{"compound": "Fe6InSi", "space_group": "P4/mmm", "method": "SOGGA11", "net magnetic moment μ [Bohr magnetons per atom]": 1.53}
{"compound": "Ga5AlP4As2", "space_group": "P3m1", "system": "-2% uniaxial strain along [11-20]", "method": "DFT-HSE06", "theoretical min. direct gap [eV]": 1.652, "ΔE vs. the undeformed cell [meV/atom]": 3.488, "uniaxial tensile stress (negative in compression) [GPa]": -2.628}
{"compound": "pseudobrookite-type Al2TiO5", "system": "under biaxial strain of +1.5% in the (100) plane", "method": "DFT-HSE06", "theoretical min. direct gap [eV]": 5.014}
{"compound": "AuCd-type MoIr", "system": "+2% (001) biaxial strain, out-of-plane dimension fixed", "method": "DFT-r2SCAN", "mean density of states in a window of roughly ±0.2 eV centred on EF [states/eV per atom]": 0.677, "average vF [10⁵ m/s]": 5.731, "ΔE vs. the undeformed cell [meV/atom]": 28.57, "direction-averaged in-plane stress σip (positive for tension) [GPa]": 14.60}
{"compound": "FeB", "space_group": "Cmcm", "system": "+2.4% biaxial strain in the (001) plane", "method": "DFT-HSE06", "remark": "doubtful: the cells may be in different spin or electronic states, so their differences needn't come from the stated change", "net magnetic moment μ [Bohr magnetons per atom]": 1.44, "experimental value": "unstrained FeB (beta-FeB type, Pnma): saturation moment per atom = 0.55 μB (4 K, magnetometry)"}
{"compound": "Cd6TeS5", "space_group": "Cm", "method": "rVV10", "VRH shear modulus G [GPa]": 8.78, "aggregate Young's modulus Y (VRH) [GPa]": 22.85, "isotropic Poisson ratio (VRH)": 0.302}
{"compound": "ZrTa2C3", "space_group": "Immm", "method": "DFT-HSE06", "mean density of states in a window of roughly ±0.2 eV centred on EF [states/eV per atom]": 0.244}
{"compound": "CuGaCl4", "space_group": "I-4", "system": "under biaxial strain of +1% in the (001) plane", "method": "DFT-r2SCAN", "εzz (z normal to the (001) plane) [%]": -0.854}
{"compound": "SrCu2Te2", "space_group": "I4/mmm", "method": "BLYP", "remark": "doubtful", "static relative permittivity": 41.2}
{"compound": "MgZn3TeS2Se", "space_group": "Amm2", "method": "DFT-r2SCAN", "conduction-band effective mass [m0]": 0.17}
{"compound": "Ba4AsTe2I", "space_group": "I4/mmm", "method": "MS-PBEl", "cell volume per atom [Å³/atom]": 44.1}
{"compound": "HfTa2C3", "space_group": "Immm", "method": "DFT-PBEsol", "mean density of states in a window of roughly ±0.2 eV centred on EF [states/eV per atom]": 0.277, "VRH shear modulus G [GPa]": 225.4, "aggregate Young's modulus Y (VRH) [GPa]": 545.4, "isotropic Poisson ratio (VRH)": 0.210, "longitudinal wave velocity of the polycrystalline aggregate [km/s]": 6.595, "transverse elastic wave velocity in the polycrystal [km/s]": 3.997}